We ran DD-RSH-CAM on Pd(V) in tetragonal LaVO4 (I4_1/amd, #141) (1 in 6) (remark: doubtful) and found that its calculated largest energy gap near the Fermi level is 3.873 eV. In experiments on undoped LaVO4 (monoclinic monazite, P21/c), the band gap is 3.4 eV (powder, 300 K, diffuse reflectance).
When a neutral Ba interstitial in Ba2VPO7 (Cm) (33-atom cell) is calculated with evGW0@r2SCAN (remark: doubtful), the calculated largest energy gap near the Fermi level is 3.459 eV.
We ran BLYP on neutral H(i) in cubic Rb2KCoH6 (Fm-3m, #225) (40-atom cell) and found that its calculated largest energy gap near the Fermi level is 1.515 eV and its calculated ε(lowest unoccupied) − ε(highest occupied) is 0.000 eV.
We ran DFT-HSE06 on As(Bi) in orthorhombic RbNa2Bi (Pmmn, #59) (25% As) and found that its calculated largest energy gap near the Fermi level is 0.283 eV and its calculated ε(lowest unoccupied) − ε(highest occupied) is 0.283 eV.
When Se substituting for N (site 2 of 3) in alpha-P3N5 (C2/c) (1 in 20) is calculated with PBE0, the calculated largest energy gap near the Fermi level is 1.928 eV, the calculated ε(lowest unoccupied) − ε(highest occupied) is 1.733 eV, the total magnetization of the cell is 1 Bohr magnetons and the largest atomic spin magnetic moment is 0.105 Bohr magnetons. Experimentally, P3N5 (amorphous) has an optical gap of 5.1 eV (film, approximate value).
When Tl substituting for In in K2NaInBr4 (P2/m) (1 in 4) is calculated with DD-r2SCANH, the calculated largest energy gap near the Fermi level is 5.070 eV and the calculated ε(lowest unoccupied) − ε(highest occupied) is 5.070 eV.
We ran r2SCAN+D3(BJ)-ATM on trigonal ZrMo2O8 (P-3m1, #164) and found that its calculated largest energy gap near the Fermi level is 3.627 eV and its calculated ε(lowest unoccupied) − ε(highest occupied) is 3.627 eV.
When rhombohedral In2S3 (R-3c, #167) is calculated with GW (G₀W₀@r2SCAN), the calculated largest energy gap near the Fermi level is 1.371 eV and the calculated ε(lowest unoccupied) − ε(highest occupied) is 1.371 eV. As measured, In2S3 (β, I41/amd) has a band gap of 2.0 eV (direct).
When a neutral As-on-Al antisite in Ga4AlP2As3 (Imm2) (50-atom cell) is calculated with DFT-HSE06, the calculated largest energy gap near the Fermi level is 1.003 eV and the calculated ε(lowest unoccupied) − ε(highest occupied) is 1.003 eV.
We ran DFT-HSE06 on neutral V(S) in trigonal Be2Zn4SSe5 (P3m1, #156) (48-atom cell) and found that its calculated largest energy gap near the Fermi level is 2.540 eV and its calculated ε(lowest unoccupied) − ε(highest occupied) is 2.540 eV.
We ran DFT-PBEsol on Cs2ThH2S4 (P-1) and found that its calculated largest energy gap near the Fermi level is 2.530 eV and its calculated ε(lowest unoccupied) − ε(highest occupied) is 2.530 eV.
When neutral Se(i) in triclinic MgZn7S4Se4 (P1, #1) (32-atom cell) is calculated with DFT-HSE06, the calculated largest energy gap near the Fermi level is 2.390 eV and the calculated ε(lowest unoccupied) − ε(highest occupied) is 2.390 eV.
When Al(Cd) (site 1 of 5) in trigonal Cd5HgS3Se3 (P3m1, #156) (1 in 15) is calculated with DFT-HSE06, the calculated largest energy gap near the Fermi level is 1.037 eV and the calculated ε(lowest unoccupied) − ε(highest occupied) is 0.000 eV.
When As(O) in geikielite (MgTiO3) (1 in 24) is calculated with r2SCAN+D3(BJ)-ATM (remark: doubtful), the calculated largest energy gap near the Fermi level is 1.191 eV. When undoped MgTiO3 (R-3) is measured, the band gap is 3.7 eV (298 K).
We ran sX-LDA on tetragonal CuBS2 (I-42d, #122) and found that its calculated largest energy gap near the Fermi level is 2.721 eV and its calculated ε(lowest unoccupied) − ε(highest occupied) is 2.721 eV. In the lab, CuBS2 (I-42d) shows an optical gap of 3.61 eV (at an unstated temperature, by diffuse reflectance, on a powder).
When S(O) (4-fold site) in monoclinic KLaTi2O6 (C2/m, #12) (1 in 18) is calculated with DD-r2SCANH, the calculated largest energy gap near the Fermi level is 5.763 eV and the calculated ε(lowest unoccupied) − ε(highest occupied) is 5.763 eV.